DFT results

compound; symmetry; system; theory; V/N [A^3/atom]; experimental value
KSbO2S; P4mm; -; DFT-PBEsol; 20; -
La6Mn6Si17; I-43m; -; DFT-PBE; 21; -
RuIrGeSi; P4mm; (001) biaxial strain, ε = -1%; DFT-PBEsol; 13; -
hcp osmium; -; -; DFT-PBE; 14; volume 13.98 Å³/atom (diffraction)
TaZr2GeO8; P-4m2; -; MACE-MPA-0 (machine-learned potential); 11; -
antifluorite Ag2Te; Fm-3m; -; DFT (LDA); 23; Ag2Te (P21/c): volume 22.61 Å³/atom (diffraction)
GaAl5P3As3; P3m1; -; DFT-PBEsol; 22; -
tetragonal strontium zirconate; I4/mcm; -; DFT-PBE; 14; SrZrO3 (Pnma): volume 13.79 Å³/atom (diffraction)
Fe2PCl; P-4m2; -; PET-OMat-S (machine-learned potential); 15; -
ordered Si0.5Ge0.5; Pmma; 6 GPa; DFT-PBEsol; 20; -
CdZn5S5Se; P3m1; (11-20) biaxial strain, ε = -1%; Stillinger-Weber (force field); 21; -
Ga2CS; R3m; -1% strain applied along the [0001] axis; PET-OMat-S (machine-learned potential); 16; -
Au2CuSn; Pmm2; -; vdW-DF-cx; 18; -
RuCoAl2; Fm-3m; -2.4% strain applied along the [111] axis; PET-OMat-S (machine-learned potential); 12; -
Ta5CrC3Si3; Cm; -; SevenNet-0 (machine-learned potential); 14; -
Eu3Pt4In4; I-43m; -; DFT-PBEsol; 24; -
ordered Hf0.75Zr0.25O2; Cmmm; -; MACE-MPA-0 (machine-learned potential); 11; -
ordered Sc0.4In0.2Al0.4N; Immm; 1.5 GPa; SevenNet-l3i5 (machine-learned potential); 11; -
SnGeCS; R3m; at 16 GPa; PET-OMAD-S (machine-learned potential); 16; -
Cs2PbCdCl6; P4/mmm; (001) biaxial strain, ε = +0.5%; PET-MAD-S 1.6+D3(BJ) (machine-learned potential); 33; -
Ni3Pd; R-3m; -; r²SCAN+rVV10; 12; -
CsTiBr3; P6_3/mmc; -; DFT-PBEsol; 30; volume 32.27 Å³/atom (diffraction)
TaW7; P2/m; -; DFT-PBEsol; 16; -
Pb5GeSi2; Cm; -; PET-OMat-S (machine-learned potential); 35; -
Ba2TiSnO6; P4/mmm; -2.4% uniaxial strain along [001]; rigid-ion Morse (force field); 13; -
Nb5MoN6; P-6m2; -1.6% biaxial strain in the (0001) plane; DFT-PBEsol; 10; -
TaWC2; C2/m; -; DFT-PBEsol; 11; -
IrPtGe2; Pmn2_1; (001) biaxial strain, ε = +1.6%; DFT-PBEsol; 16; -
InAgO; P4/mmm; -; DFT (LDA); 16; -
ZrSi3O8; C2; -; DFT-PBEsol; 18; -
body-centered cubic rubidium; -; -; PET-OMAD-S (machine-learned potential); 85; volume 88.70 Å³/atom (90 K, diffraction)
VSi5C6; P3m1; -; DFT-PBE; 11; -